Simulation summary

Rb2SiP2 (Ibam), constrained to the K2SiP2 lattice by DFT-PBEsol → static εr 9
ZrTiGe2O8 (Immm) by r2SCAN+D3(BJ)-ATM → static εr 37
CdMgZnSSe2 (Cc), under uniaxial strain of +1.5% in the [010] direction, other dimensions fixed by DFT-PBEsol → static εr 9
Cs2TeI4 (I4/mmm) by r2SCAN+D4 → static εr 7
Li2MgZnAs2 (P-4m2), superlattice with 1/1 periodicity by DFT-PBEsol (remark: doubtful) → static εr 16
rutile GeO2, +4.5% shear deformation between [001] and [110] by DFT (LDA) → static εr 13; vs expt.: unstrained GeO2 (P42/mnm): static permittivity = 14.5 (single crystal, in the basal plane, infrared reflectance)
GaNbO4 (I-4) by DFT-PBEsol → static εr 4
RbCsI2O6 (Pm) by DFT-PBEsol → static εr 8
Pb2HfO4 (P4_2/mbc) by DFT-PBEsol → static εr 17
NaAgZnSnS4 (I-4) by DFT-r2SCAN → static εr 8
ZnGeO3 (P-1), constrained to the ZnTiO3 lattice by r2SCAN+D3(BJ) → static εr 13
B-type Y2O3, +1.12% shear deformation between [100] and [010] by DFT-r2SCAN → static εr 21; vs expt.: Y2O3 (Ia-3): static permittivity = 15 (gate dielectric)
NaCuSe (Cmcm), at 6 GPa by DFT-r2SCAN → static εr 10
Ca3SbBrCl2 (P4/mmm) by r2SCAN+D4 → static εr 19
AgInTe2 (I-42m), +1% isotropic strain within the (110) plane by DFT-PBEsol (remark: doubtful) → static εr 13; vs expt.: unstrained AgInTe2 (I-42d): static permittivity = 8.1 (300 K, E perpendicular to [111])
K2MgCdAs2 (P-4m2) by DFT-PBEsol (remark: doubtful) → static εr 15